First-principles data

Lu3Pd7Au2 in P4/mmm / r²SCAN+rVV10 / shear modulus of elasticity 75 GPa / Young's modulus 193 GPa
spinel MgGa2O4 / r²SCAN / shear modulus of elasticity 85 GPa / Young's modulus 222 GPa
LiNi6O7 in R-3 / r²SCAN+U / shear modulus of elasticity 100 GPa / Young's modulus 254 GPa
TaC in R-3m / r²SCAN / shear modulus of elasticity 223 GPa / Young's modulus 548 GPa [measured: TaC (B1, Fm-3m): shear modulus = 220 GPa (300 K); TaC (Fm-3m): Young's modulus = 560 GPa]
AgGeTaO5 in C2/c / r²SCAN / shear modulus of elasticity 39 GPa / Young's modulus 105 GPa
AgInAl4Te8 in C2 / r²SCAN+rVV10 / shear modulus of elasticity 18 GPa / Young's modulus 46 GPa
thortveitite-type Lu2Si2O7 / r²SCAN / shear modulus of elasticity 70 GPa / Young's modulus 184 GPa [measured: Young's modulus = 198 GPa (beta (type C), ceramic, 300 K, nanoindentation)]
TlBaAg2Cu2Se4 in Cmm2 / r²SCAN / shear modulus of elasticity 16 GPa / Young's modulus 44 GPa
Na2NiO2 in I4/mmm / r²SCAN+U / shear modulus of elasticity 29 GPa / Young's modulus 73 GPa
Tl2TiO3 in Pnma / r²SCAN+U / shear modulus of elasticity 15 GPa / Young's modulus 37 GPa
KAu4Ga6 in I4/mmm / r²SCAN / shear modulus of elasticity 13 GPa / Young's modulus 37 GPa
Y2Ni2O7 in Fd-3m / r²SCAN+U / shear modulus of elasticity 117 GPa / Young's modulus 295 GPa
HfV(BO3)2 in R-3 / r²SCAN+U / shear modulus of elasticity 81 GPa / Young's modulus 209 GPa
K3W2O7 in I4/mmm / r²SCAN+rVV10 / shear modulus of elasticity 62 GPa / Young's modulus 159 GPa
Sr2CoO2I2 in I4/mmm / r²SCAN+U+rVV10 / shear modulus of elasticity 25 GPa / Young's modulus 61 GPa
WSi2N4 in P63/mmc / r²SCAN / shear modulus of elasticity 82 GPa / Young's modulus 197 GPa